Simulation summary

compound  symmetry  measured  method  remark  result
orthorhombic ZnBa2As2  Ibam, #72  -  r2SCAN+rVV10  -  κ_L along a at 300 K (BTE, r2SCAN) 1.58 W/(m K); lattice contribution to the thermal conductivity along b at 300 K (Boltzmann transport, r2SCAN meta-GGA) 1.30 W/(m K); c-axis lattice thermal conductivity at 300 K from the Boltzmann transport equation with r2SCAN 2.02 W/(m K); phonon mean free path at 50% cumulative lattice thermal conductivity at 300 K (BTE, r2SCAN) 23.1 nm; mean κ_lat at 300 K with no phonon–isotope scattering (r2SCAN phonon BTE) 1.64 W/(m K); fractional four-phonon contribution to the inverse lifetime of heat-carrying phonons at 300 K from Boltzmann transport theory at the r2SCAN level 5.5 %
rhombohedral Bi2TeS2  R-3m, #166  -  r2SCAN+rVV10  -  κ_L along a at 300 K (BTE, r2SCAN) 2.38 W/(m K); lattice contribution to the thermal conductivity along b at 300 K (Boltzmann transport, r2SCAN meta-GGA) 2.38 W/(m K); c-axis lattice thermal conductivity at 300 K from the Boltzmann transport equation with r2SCAN 0.73 W/(m K); phonon mean free path at 50% cumulative lattice thermal conductivity at 300 K (BTE, r2SCAN) 13.4 nm; mean κ_lat at 300 K with no phonon–isotope scattering (r2SCAN phonon BTE) 1.84 W/(m K); fractional four-phonon contribution to the inverse lifetime of heat-carrying phonons at 300 K from Boltzmann transport theory at the r2SCAN level 12.3 %
AgTe2  Pa-3  -  r2SCAN+rVV10  without scattering by electrons; metallic, and in good metals electrons carry most of the heat; the lattice part leaves out scattering by electrons, so may be too high  κ_L along a at 300 K (BTE, r2SCAN) 0.88 W/(m K); lattice contribution to the thermal conductivity along b at 300 K (Boltzmann transport, r2SCAN meta-GGA) 0.88 W/(m K); c-axis lattice thermal conductivity at 300 K from the Boltzmann transport equation with r2SCAN 0.88 W/(m K); mean κ_lat at 300 K with no phonon–isotope scattering (r2SCAN phonon BTE) 0.88 W/(m K); largest eigenvalue of κ_lat (r2SCAN, phonon BTE, T = 300 K) 0.88 W/(m K)
tetragonal CdHgMg2Te4  I-42m, #121  -  r2SCAN+rVV10  -  κ_L along a at 300 K (BTE, r2SCAN) 1.81 W/(m K); lattice contribution to the thermal conductivity along b at 300 K (Boltzmann transport, r2SCAN meta-GGA) 1.81 W/(m K); c-axis lattice thermal conductivity at 300 K from the Boltzmann transport equation with r2SCAN 1.26 W/(m K); phonon mean free path at 50% cumulative lattice thermal conductivity at 300 K (BTE, r2SCAN) 32.2 nm; mean κ_lat at 300 K with no phonon–isotope scattering (r2SCAN phonon BTE) 1.65 W/(m K); fractional four-phonon contribution to the inverse lifetime of heat-carrying phonons at 300 K from Boltzmann transport theory at the r2SCAN level 28.3 %
rhombohedral GaCdPS  R3m, #160  -  r²SCAN  -  κ_L along a at 300 K (BTE, r2SCAN) 20.57 W/(m K); lattice contribution to the thermal conductivity along b at 300 K (Boltzmann transport, r2SCAN meta-GGA) 20.57 W/(m K); c-axis lattice thermal conductivity at 300 K from the Boltzmann transport equation with r2SCAN 15.89 W/(m K); phonon mean free path at 50% cumulative lattice thermal conductivity at 300 K (BTE, r2SCAN) 124.6 nm; mean κ_lat at 300 K with no phonon–isotope scattering (r2SCAN phonon BTE) 20.05 W/(m K); fractional four-phonon contribution to the inverse lifetime of heat-carrying phonons at 300 K from Boltzmann transport theory at the r2SCAN level 17.0 %
monoclinic gallium arsenate  P2_1/c, #14  -  r²SCAN  -  κ_L along a at 300 K (BTE, r2SCAN) 22.07 W/(m K); lattice contribution to the thermal conductivity along b at 300 K (Boltzmann transport, r2SCAN meta-GGA) 19.89 W/(m K); c-axis lattice thermal conductivity at 300 K from the Boltzmann transport equation with r2SCAN 23.65 W/(m K); phonon mean free path at 50% cumulative lattice thermal conductivity at 300 K (BTE, r2SCAN) 48.1 nm; mean κ_lat at 300 K with no phonon–isotope scattering (r2SCAN phonon BTE) 23.31 W/(m K); fractional four-phonon contribution to the inverse lifetime of heat-carrying phonons at 300 K from Boltzmann transport theory at the r2SCAN level 3.9 %
zinc blende indium arsenide  F-43m, #216  thermal conductivity 0.27 W/(cm K) (zincblende), thermal conductivity 30 W/(m K) (300 K)  r2SCAN+rVV10  -  κ_L along a at 300 K (BTE, r2SCAN) 26.81 W/(m K); lattice contribution to the thermal conductivity along b at 300 K (Boltzmann transport, r2SCAN meta-GGA) 26.81 W/(m K); c-axis lattice thermal conductivity at 300 K from the Boltzmann transport equation with r2SCAN 26.81 W/(m K); phonon mean free path at 50% cumulative lattice thermal conductivity at 300 K (BTE, r2SCAN) 434.8 nm; mean κ_lat at 300 K with no phonon–isotope scattering (r2SCAN phonon BTE) 26.87 W/(m K); fractional four-phonon contribution to the inverse lifetime of heat-carrying phonons at 300 K from Boltzmann transport theory at the r2SCAN level 24.0 %
Y2O2(O2)  C2/m  -  r²SCAN  -  κ_L along a at 300 K (BTE, r2SCAN) 18.07 W/(m K); lattice contribution to the thermal conductivity along b at 300 K (Boltzmann transport, r2SCAN meta-GGA) 18.32 W/(m K); c-axis lattice thermal conductivity at 300 K from the Boltzmann transport equation with r2SCAN 15.86 W/(m K); phonon mean free path at 50% cumulative lattice thermal conductivity at 300 K (BTE, r2SCAN) 42.6 nm; mean κ_lat at 300 K with no phonon–isotope scattering (r2SCAN phonon BTE) 17.51 W/(m K); fractional four-phonon contribution to the inverse lifetime of heat-carrying phonons at 300 K from Boltzmann transport theory at the r2SCAN level 3.4 %
triclinic SnK2Se3  P-1, #2  -  r2SCAN+rVV10  -  κ_L along a at 300 K (BTE, r2SCAN) 0.60 W/(m K); lattice contribution to the thermal conductivity along b at 300 K (Boltzmann transport, r2SCAN meta-GGA) 0.59 W/(m K); c-axis lattice thermal conductivity at 300 K from the Boltzmann transport equation with r2SCAN 0.67 W/(m K); phonon mean free path at 50% cumulative lattice thermal conductivity at 300 K (BTE, r2SCAN) 9.8 nm; mean κ_lat at 300 K with no phonon–isotope scattering (r2SCAN phonon BTE) 0.63 W/(m K); fractional four-phonon contribution to the inverse lifetime of heat-carrying phonons at 300 K from Boltzmann transport theory at the r2SCAN level 15.0 %
Mg3TeO6  R-3  -  r²SCAN  -  κ_L along a at 300 K (BTE, r2SCAN) 8.33 W/(m K); lattice contribution to the thermal conductivity along b at 300 K (Boltzmann transport, r2SCAN meta-GGA) 8.33 W/(m K); c-axis lattice thermal conductivity at 300 K from the Boltzmann transport equation with r2SCAN 8.34 W/(m K); phonon mean free path at 50% cumulative lattice thermal conductivity at 300 K (BTE, r2SCAN) 44.3 nm; mean κ_lat at 300 K with no phonon–isotope scattering (r2SCAN phonon BTE) 8.43 W/(m K); fractional four-phonon contribution to the inverse lifetime of heat-carrying phonons at 300 K from Boltzmann transport theory at the r2SCAN level 6.0 %
monoclinic ScCu2YTe4  P2/m, #10  -  r²SCAN  -  κ_L along a at 300 K (BTE, r2SCAN) 1.37 W/(m K); lattice contribution to the thermal conductivity along b at 300 K (Boltzmann transport, r2SCAN meta-GGA) 2.32 W/(m K); c-axis lattice thermal conductivity at 300 K from the Boltzmann transport equation with r2SCAN 1.58 W/(m K); phonon mean free path at 50% cumulative lattice thermal conductivity at 300 K (BTE, r2SCAN) 33.0 nm; mean κ_lat at 300 K with no phonon–isotope scattering (r2SCAN phonon BTE) 1.77 W/(m K); fractional four-phonon contribution to the inverse lifetime of heat-carrying phonons at 300 K from Boltzmann transport theory at the r2SCAN level 16.9 %
hexagonal Pt2NaSe3  P6_3mc, #186  -  r2SCAN+rVV10  -  κ_L along a at 300 K (BTE, r2SCAN) 4.43 W/(m K); lattice contribution to the thermal conductivity along b at 300 K (Boltzmann transport, r2SCAN meta-GGA) 4.43 W/(m K); c-axis lattice thermal conductivity at 300 K from the Boltzmann transport equation with r2SCAN 0.68 W/(m K); phonon mean free path at 50% cumulative lattice thermal conductivity at 300 K (BTE, r2SCAN) 48.5 nm; mean κ_lat at 300 K with no phonon–isotope scattering (r2SCAN phonon BTE) 3.26 W/(m K); fractional four-phonon contribution to the inverse lifetime of heat-carrying phonons at 300 K from Boltzmann transport theory at the r2SCAN level 6.9 %
tetragonal BeZnSi2N4  I-4, #82  -  r²SCAN  -  κ_L along a at 300 K (BTE, r2SCAN) 48.90 W/(m K); lattice contribution to the thermal conductivity along b at 300 K (Boltzmann transport, r2SCAN meta-GGA) 48.90 W/(m K); c-axis lattice thermal conductivity at 300 K from the Boltzmann transport equation with r2SCAN 61.21 W/(m K); phonon mean free path at 50% cumulative lattice thermal conductivity at 300 K (BTE, r2SCAN) 235.6 nm; mean κ_lat at 300 K with no phonon–isotope scattering (r2SCAN phonon BTE) 58.30 W/(m K); fractional four-phonon contribution to the inverse lifetime of heat-carrying phonons at 300 K from Boltzmann transport theory at the r2SCAN level 2.3 %
tetragonal Mn2BaP2  I4/mmm, #139  -  r²SCAN  without scattering by spins  κ_L along a at 300 K (BTE, r2SCAN) 6.81 W/(m K); lattice contribution to the thermal conductivity along b at 300 K (Boltzmann transport, r2SCAN meta-GGA) 6.81 W/(m K); c-axis lattice thermal conductivity at 300 K from the Boltzmann transport equation with r2SCAN 3.47 W/(m K); mean κ_lat at 300 K with no phonon–isotope scattering (r2SCAN phonon BTE) 5.73 W/(m K); largest eigenvalue of κ_lat (r2SCAN, phonon BTE, T = 300 K) 6.81 W/(m K)
monoclinic NbTlO4  P2/c, #13  -  r²SCAN  -  κ_L along a at 300 K (BTE, r2SCAN) 5.43 W/(m K); lattice contribution to the thermal conductivity along b at 300 K (Boltzmann transport, r2SCAN meta-GGA) 3.35 W/(m K); c-axis lattice thermal conductivity at 300 K from the Boltzmann transport equation with r2SCAN 6.86 W/(m K); phonon mean free path at 50% cumulative lattice thermal conductivity at 300 K (BTE, r2SCAN) 19.2 nm; mean κ_lat at 300 K with no phonon–isotope scattering (r2SCAN phonon BTE) 5.22 W/(m K); fractional four-phonon contribution to the inverse lifetime of heat-carrying phonons at 300 K from Boltzmann transport theory at the r2SCAN level 5.8 %
tetragonal thorium oxyselenide  P4/nmm, #129  -  r²SCAN  -  κ_L along a at 300 K (BTE, r2SCAN) 8.67 W/(m K); lattice contribution to the thermal conductivity along b at 300 K (Boltzmann transport, r2SCAN meta-GGA) 8.67 W/(m K); c-axis lattice thermal conductivity at 300 K from the Boltzmann transport equation with r2SCAN 4.15 W/(m K); phonon mean free path at 50% cumulative lattice thermal conductivity at 300 K (BTE, r2SCAN) 19.0 nm; mean κ_lat at 300 K with no phonon–isotope scattering (r2SCAN phonon BTE) 7.35 W/(m K); fractional four-phonon contribution to the inverse lifetime of heat-carrying phonons at 300 K from Boltzmann transport theory at the r2SCAN level 5.2 %
HfOS  P213  -  r²SCAN  -  κ_L along a at 300 K (BTE, r2SCAN) 9.01 W/(m K); lattice contribution to the thermal conductivity along b at 300 K (Boltzmann transport, r2SCAN meta-GGA) 9.01 W/(m K); c-axis lattice thermal conductivity at 300 K from the Boltzmann transport equation with r2SCAN 9.01 W/(m K); phonon mean free path at 50% cumulative lattice thermal conductivity at 300 K (BTE, r2SCAN) 56.2 nm; mean κ_lat at 300 K with no phonon–isotope scattering (r2SCAN phonon BTE) 9.09 W/(m K); fractional four-phonon contribution to the inverse lifetime of heat-carrying phonons at 300 K from Boltzmann transport theory at the r2SCAN level 2.4 %
orthorhombic barium magnesium fluoride  Cmc2_1, #36  -  r²SCAN  -  κ_L along a at 300 K (BTE, r2SCAN) 1.98 W/(m K); lattice contribution to the thermal conductivity along b at 300 K (Boltzmann transport, r2SCAN meta-GGA) 1.26 W/(m K); c-axis lattice thermal conductivity at 300 K from the Boltzmann transport equation with r2SCAN 1.82 W/(m K); phonon mean free path at 50% cumulative lattice thermal conductivity at 300 K (BTE, r2SCAN) 16.6 nm; mean κ_lat at 300 K with no phonon–isotope scattering (r2SCAN phonon BTE) 1.69 W/(m K); fractional four-phonon contribution to the inverse lifetime of heat-carrying phonons at 300 K from Boltzmann transport theory at the r2SCAN level 15.3 %
tetragonal KCsTe  P4/nmm, #129  -  r2SCAN+rVV10  -  κ_L along a at 300 K (BTE, r2SCAN) 0.96 W/(m K); lattice contribution to the thermal conductivity along b at 300 K (Boltzmann transport, r2SCAN meta-GGA) 0.96 W/(m K); c-axis lattice thermal conductivity at 300 K from the Boltzmann transport equation with r2SCAN 0.76 W/(m K); phonon mean free path at 50% cumulative lattice thermal conductivity at 300 K (BTE, r2SCAN) 9.0 nm; mean κ_lat at 300 K with no phonon–isotope scattering (r2SCAN phonon BTE) 0.90 W/(m K); fractional four-phonon contribution to the inverse lifetime of heat-carrying phonons at 300 K from Boltzmann transport theory at the r2SCAN level 24.0 %
orthorhombic InBa3As3  Pnma, #62  -  r2SCAN+rVV10  -  κ_L along a at 300 K (BTE, r2SCAN) 0.95 W/(m K); lattice contribution to the thermal conductivity along b at 300 K (Boltzmann transport, r2SCAN meta-GGA) 2.06 W/(m K); c-axis lattice thermal conductivity at 300 K from the Boltzmann transport equation with r2SCAN 1.02 W/(m K); phonon mean free path at 50% cumulative lattice thermal conductivity at 300 K (BTE, r2SCAN) 28.7 nm; mean κ_lat at 300 K with no phonon–isotope scattering (r2SCAN phonon BTE) 1.35 W/(m K); fractional four-phonon contribution to the inverse lifetime of heat-carrying phonons at 300 K from Boltzmann transport theory at the r2SCAN level 5.0 %
monoclinic scandium dioxide  C2/m, #12  -  r²SCAN  -  κ_L along a at 300 K (BTE, r2SCAN) 26.30 W/(m K); lattice contribution to the thermal conductivity along b at 300 K (Boltzmann transport, r2SCAN meta-GGA) 24.48 W/(m K); c-axis lattice thermal conductivity at 300 K from the Boltzmann transport equation with r2SCAN 22.37 W/(m K); phonon mean free path at 50% cumulative lattice thermal conductivity at 300 K (BTE, r2SCAN) 26.9 nm; mean κ_lat at 300 K with no phonon–isotope scattering (r2SCAN phonon BTE) 24.40 W/(m K); fractional four-phonon contribution to the inverse lifetime of heat-carrying phonons at 300 K from Boltzmann transport theory at the r2SCAN level 3.9 %
rhombohedral ScKTe2  R-3m, #166  -  r²SCAN  -  κ_L along a at 300 K (BTE, r2SCAN) 3.85 W/(m K); lattice contribution to the thermal conductivity along b at 300 K (Boltzmann transport, r2SCAN meta-GGA) 3.85 W/(m K); c-axis lattice thermal conductivity at 300 K from the Boltzmann transport equation with r2SCAN 2.44 W/(m K); phonon mean free path at 50% cumulative lattice thermal conductivity at 300 K (BTE, r2SCAN) 14.1 nm; mean κ_lat at 300 K with no phonon–isotope scattering (r2SCAN phonon BTE) 3.45 W/(m K); fractional four-phonon contribution to the inverse lifetime of heat-carrying phonons at 300 K from Boltzmann transport theory at the r2SCAN level 10.8 %
rhombohedral Cd4HgS5  R3m, #160  -  r²SCAN  -  κ_L along a at 300 K (BTE, r2SCAN) 3.24 W/(m K); lattice contribution to the thermal conductivity along b at 300 K (Boltzmann transport, r2SCAN meta-GGA) 3.24 W/(m K); c-axis lattice thermal conductivity at 300 K from the Boltzmann transport equation with r2SCAN 1.40 W/(m K); phonon mean free path at 50% cumulative lattice thermal conductivity at 300 K (BTE, r2SCAN) 18.1 nm; mean κ_lat at 300 K with no phonon–isotope scattering (r2SCAN phonon BTE) 2.69 W/(m K); fractional four-phonon contribution to the inverse lifetime of heat-carrying phonons at 300 K from Boltzmann transport theory at the r2SCAN level 32.0 %
Cu2ZnSiTeS3  Cm  -  r²SCAN  -  κ_L along a at 300 K (BTE, r2SCAN) 6.49 W/(m K); lattice contribution to the thermal conductivity along b at 300 K (Boltzmann transport, r2SCAN meta-GGA) 5.12 W/(m K); c-axis lattice thermal conductivity at 300 K from the Boltzmann transport equation with r2SCAN 5.86 W/(m K); phonon mean free path at 50% cumulative lattice thermal conductivity at 300 K (BTE, r2SCAN) 136.8 nm; mean κ_lat at 300 K with no phonon–isotope scattering (r2SCAN phonon BTE) 5.74 W/(m K); fractional four-phonon contribution to the inverse lifetime of heat-carrying phonons at 300 K from Boltzmann transport theory at the r2SCAN level 12.2 %